Calculated properties

Al4P3As (Amm2), lattice parameters set to Al4P3Sb values | PET-OMAD-S (machine-learned potential) (remark: without LO-TO splitting) | ω_max(Γ) 390 cm^-1
Ga2PAs (R3m), lattice parameters set to In2PAs values | GFN1-xTB (tight binding) (remark: without LO-TO splitting) | ω_max(Γ) 235 cm^-1
2H-SiC (P6_3mc), -1.5% uniaxial deformation along [11-20], cell otherwise fixed | SevenNet-l3i5 (machine-learned potential) (remark: without LO-TO splitting) | ω_max(Γ) 797 cm^-1 [experimental value: unstrained SiC (3-layer polytype, F-43m): highest zone-centre phonon = 795 cm⁻¹ (Raman)]
HfSi7C8 (Pm) | PET-OMAD-S+D3(BJ) (machine-learned potential) (remark: without LO-TO splitting) | ω_max(Γ) 900 cm^-1
Mo3Ti4N7 (C2/m) | PET-OMAD-S (machine-learned potential) (remark: without LO-TO splitting) | ω_max(Γ) 637 cm^-1
HgZnSeTe (R3m), ε_[11-20] = -1%, uniaxial | PET-OMAD-S+D3(BJ) (machine-learned potential) (remark: without LO-TO splitting) | ω_max(Γ) 219 cm^-1
K2BaMgP2O8 (P-3m1) | PBEsol (remark: without LO-TO splitting) | ω_max(Γ) 1089 cm^-1
MgPb2S2Se (Immm), (001) biaxial strain, ε = -1.2% | PBE (remark: without LO-TO splitting) | ω_max(Γ) 206 cm^-1
SrCo2 (Fd-3m) | PET-OMat-S (machine-learned potential) (remark: without LO-TO splitting) | ω_max(Γ) 174 cm^-1
InAlN2 (P3m1), pressure: 5 GPa | PBEsol (remark: without LO-TO splitting) | ω_max(Γ) 737 cm^-1
GdZnPb (P6_3/mmc) | SevenNet-l3i5 (machine-learned potential) (remark: doubtful: it relaxed to a cell whose proportions differ from the given one's by over 8%; without LO-TO splitting) | ω_max(Γ) 161 cm^-1
HfTiO4 (I-4m2) | PBEsol (remark: without LO-TO splitting) | ω_max(Γ) 684 cm^-1
NiCu2Al3 (P4/mmm) | EAM (force field) (remark: doubtful: it relaxed to a cell whose proportions differ from the given one's by over 8%; without LO-TO splitting) | ω_max(Γ) 281 cm^-1
InAlSb2 (R3m), shear strain of +6.75% between the [1-100] and [0001] directions | PBEsol+D3 (remark: without LO-TO splitting) | ω_max(Γ) 316 cm^-1
PdAg3 (Cmmm) | PBE (remark: without LO-TO splitting) | ω_max(Γ) 178 cm^-1
TiSiC2 (P6_3mc), (0001) biaxial strain, ε = -3% | PET-MAD-S 1.6 (machine-learned potential) (remark: without LO-TO splitting) | ω_max(Γ) 843 cm^-1
B1 InAs | LDA (remark: without LO-TO splitting) | ω_max(Γ) 128 cm^-1 [experimental value: InAs (zincblende, F-43m): highest zone-centre phonon = 217.4 cm⁻¹ (300 K, polarized micro-Raman)]
GaAl2As3 (P3m1) | PBE+D3 (remark: without LO-TO splitting) | ω_max(Γ) 370 cm^-1
4H-Ge (P63/mmc), +3.6% shear strain between [1-100] and [11-20] | PET-MAD-S 1.6 (machine-learned potential) (remark: without LO-TO splitting) | ω_max(Γ) 288 cm^-1 [experimental value: unstrained Ge (diamond, Fd-3m): highest zone-centre phonon = 300.7 cm⁻¹ (single crystal, 298 K, Raman scattering)]
CuGaW2O8 (P2) | PET-MAD-S 1.6+D3(BJ) (machine-learned potential) (remark: without LO-TO splitting) | ω_max(Γ) 830 cm^-1
In2PAs (P-4m2), shear strain of +4.5% between the [001] and [100] directions | r2SCAN (remark: without LO-TO splitting) | ω_max(Γ) 303 cm^-1
MgZnO2 (P4/mmm), ε_[100] = +1%, uniaxial | rigid-ion Morse (force field) (remark: without LO-TO splitting) | ω_max(Γ) 661 cm^-1
Fe2CoPd (P4/mmm), ε_biax = -4.5% in the (001) plane, all other strains zero | PET-OMat-S (machine-learned potential) (remark: without LO-TO splitting) | ω_max(Γ) 256 cm^-1
BiTaO2Se2 (Cmmm) | MACE-MPA-0 (machine-learned potential) (remark: without LO-TO splitting) | ω_max(Γ) 547 cm^-1
TiRuIrAl (P4mm), ε_[001] = +3%, uniaxial | PBEsol (remark: without LO-TO splitting) | ω_max(Γ) 395 cm^-1
B2 VRu (Pm-3m), (001) biaxial strain, ε = +2% | LDA (remark: without LO-TO splitting) | ω_max(Γ) 90 cm^-1
GeSiO4 (Cmmm), (001) biaxial strain, ε = -0.75% | rigid-ion Morse (force field) (remark: without LO-TO splitting) | ω_max(Γ) 1017 cm^-1
InGaPAs (P-4m2), (001) biaxial strain, ε = +0.75% | PBEsol (remark: without LO-TO splitting) | ω_max(Γ) 335 cm^-1
SnGeTe2 (Cm) | LDA (remark: without LO-TO splitting) | ω_max(Γ) 149 cm^-1
SiGe (P3m1) | Tersoff (force field) (remark: without LO-TO splitting) | ω_max(Γ) 502 cm^-1 [experimental value: Si0.5Ge0.5 (diamond-type random alloy, Fd-3m): highest zone-centre phonon = 490 cm⁻¹ (film, 300 K, Raman scattering)]
InAl2P3 (P3m1), ε_[1-100] = +2%, uniaxial | PBE (remark: without LO-TO splitting) | ω_max(Γ) 426 cm^-1
rocksalt LaBi | PET-OMAD-S (machine-learned potential) (remark: without LO-TO splitting) | ω_max(Γ) 94 cm^-1